Calculated properties

| Compound | Space group | System | Functional | Result | measured |
|---|---|---|---|---|---|
| CsCl-type RhIn | Pm-3m, no. 221 | - | GGA-PBEsol | theoretical density 11.15 g/cm^3; mean nearest-neighbour distance 2.762 Å; a 3.189 Å; mean distance between the indium site and the 8 closest atoms 2.762 Å | a = 3.2 Å (CsCl type (B2)) |
| L10 NiCu | - | - | GGA-PBEsol | theoretical density 9.418 g/cm^3; mean nearest-neighbour distance 2.465 Å; a 2.465 Å; cell length c 3.547 Å; mean distance between the nickel site and the 12 closest atoms 2.479 Å | - |
| YScNi2Bi2 | P-4m2 | - | GGA-PBEsol | theoretical density 8.953 g/cm^3; mean nearest-neighbour distance 2.710 Å; mean Y–neighbor distance (4 nearest neighbors) 2.758 Å; mean Sc–neighbor distance (4 nearest neighbors) 2.686 Å | - |
| zinc-blende HgSe | F-43m, no. 216 | - | GGA-PBEsol | theoretical density 7.999 g/cm^3; mean nearest-neighbour distance 2.661 Å; a 6.146 Å; mean distance between the mercury site and the 4 closest atoms 2.661 Å | density = 8.266 g/cm³ (tiemannite), a = 6.08 Å (zincblende) |
| Li2CAs2 | I4/mmm, no. 139 | - | GGA-PBEsol | theoretical density 2.224 g/cm^3; mean nearest-neighbour distance 2.122 Å; a 5.103 Å; cell length c 10.08 Å; mean first-shell distance ⟨R⟩ for the As site 1.763 Å | - |
| CaAgTeF | P4/nmm, no. 129 | - | GGA-PBEsol | theoretical density 6.088 g/cm^3; mean nearest-neighbour distance 2.623 Å; a 4.115 Å; mean distance between the calcium site and the 4 closest atoms 2.389 Å | - |
| zinc-blende ZnO | - | -1% uniaxial strain along [001] | GGA-PBEsol | theoretical density 5.743 g/cm^3; mean nearest-neighbour distance 1.970 Å; shortest center-to-vertex distance in the Zn coordination polyhedron 1.970 Å; d_max from Zn to its first coordination shell 1.970 Å; mean transverse strain ε_trans 0.443 % | unstrained ZnO (P63mc): density = 5.6 g/cm³ (pigment) |
| HfTi3C4 | P4/mmm, no. 123 | - | GGA-PBEsol | theoretical density 7.287 g/cm^3; mean nearest-neighbour distance 2.136 Å; a 3.107 Å; cell length c 8.740 Å; mean distance between the titanium site and the 6 closest atoms 2.185 Å | - |
| Mg4SiGe | P4/mmm, no. 123 | - | GGA-PBEsol | theoretical density 2.578 g/cm^3; mean nearest-neighbour distance 2.743 Å; mean Si–neighbor distance (8 nearest neighbors) 2.742 Å; mean Ge–neighbor distance (8 nearest neighbors) 2.750 Å | - |
| NbPt | P63/mmc, no. 194 | - | r²SCAN | theoretical density 12.60 g/cm^3; mean nearest-neighbour distance 2.684 Å; a 4.046 Å; cell length c 5.352 Å; mean distance between the platinum site and the 8 closest atoms 2.688 Å | - |
| B1 ScSe | - | - | GGA-PBEsol | theoretical density 5.240 g/cm^3; mean nearest-neighbour distance 2.698 Å; a 5.396 Å; mean distance between the scandium site and the 6 closest atoms 2.698 Å | a = 5.437 Å (diffraction) |
| Hf2TaC3 | P-3m1 | - | GGA-PBEsol | theoretical density 13.52 g/cm^3; mean nearest-neighbour distance 2.260 Å; a 3.212 Å; cell length c 7.887 Å; mean distance between the tantalum site and the 6 closest atoms 2.237 Å | - |